Calculated properties

MoRh₇ (P6̄m2, no. 187) by r2SCAN → bulk modulus 285 GPa
Re₂C (P6₃mc, no. 186) by r2SCAN → bulk modulus 420 GPa; vs experiment: Re2C (P63/mmc): bulk modulus = 375 GPa (single crystal, single-crystal XRD under compression)
α-Bi₅O₇I by r²SCAN+D4 → bulk modulus 28 GPa
TiCo₂Be (R3̄m, no. 166) by r2SCAN → bulk modulus 165 GPa
MgB₁₂H₉ (C2/m, no. 12) by r2SCAN → bulk modulus 43 GPa
Li₂C₂O₄·8H₂O (P1̄, no. 2) by r²SCAN+rVV10 → bulk modulus 28 GPa
2H-CuFeO₂ (P6₃/mmc, no. 194) by r²SCAN+U → bulk modulus 159 GPa; vs experiment: CuFeO2 (3-layer polytype, R-3m): bulk modulus = 156 GPa (powder, high-pressure XRD to 10 GPa)
MgBe₂H₆ (C2/c, no. 15) by r2SCAN → bulk modulus 34 GPa
Y₂NiIr (P2₁/m, no. 11) by r2SCAN → bulk modulus 95 GPa
Rb6Ba14P6SI14 (P-3) by r2SCAN → bulk modulus 20 GPa
MnO₂ (Pbcn, no. 60) by r2SCAN → bulk modulus 239 GPa; vs experiment: MnO2 (phase not stated): bulk modulus = 340 GPa (polycrystal, adiabatic, Birch-Murnaghan fit, initial density 4.31 g/cm3, shock-wave Hugoniot)
MoF₄ (P6₃/m, no. 176) by r²SCAN+U+rVV10 → bulk modulus 27 GPa
Sc₄Ir₂Zn₃Sn₄ (P4̄3m, no. 215) by r²SCAN+rVV10 → bulk modulus 109 GPa
Fe₂F₇ (Imma, no. 74) by r²SCAN+U → bulk modulus 30 GPa
LiPN2 (I-42d) by r2SCAN → bulk modulus 145 GPa
Fe₂Ru₃IrSn₂ (Pn3̄m, no. 224) by r2SCAN → bulk modulus 225 GPa
CaLaScHfO₆ (P2₁, no. 4) by r2SCAN → bulk modulus 167 GPa
BaSrAlNbO6 (F-43m) by r2SCAN → bulk modulus 180 GPa
Cs₅GeO₃(NH)(NH₂) (P1, no. 1) by r2SCAN → bulk modulus 20 GPa
FeIn₂AlO₆ (P6̄m2, no. 187) by r²SCAN+U → bulk modulus 197 GPa
Mn3Te4 (C2/m) by r2SCAN → bulk modulus 46 GPa
BaIn2BiSb (Pm) by r²SCAN+rVV10 → bulk modulus 35 GPa
Ge₃Sb₄ (P4̄3m, no. 215) by r²SCAN+D4 → bulk modulus 42 GPa
LiNbFe₂P₂ (Pmma, no. 51) by r2SCAN → bulk modulus 139 GPa
Ni₃Fe₂O₆ (C2/m, no. 12) by r²SCAN+U → bulk modulus 170 GPa
Sb₂Po₂Se (R3̄m, no. 166) by r²SCAN+D4 → bulk modulus 32 GPa
MnFe₃In₄O₁₂ (P2₁/m, no. 11) by r²SCAN+U+rVV10 → bulk modulus 190 GPa
Co2FeGe (Cmcm) by r2SCAN → bulk modulus 199 GPa
NiGa (P213) by r2SCAN → bulk modulus 165 GPa
Sc₂Co₂NiCuIn₂ (P4̄m2, no. 115) by r2SCAN → bulk modulus 114 GPa
Bi3HfIr4O14 (R-3m) by r2SCAN → bulk modulus 219 GPa
Ag₃CdFe₃F₁₄ (R3̄m, no. 166) by r2SCAN → bulk modulus 62 GPa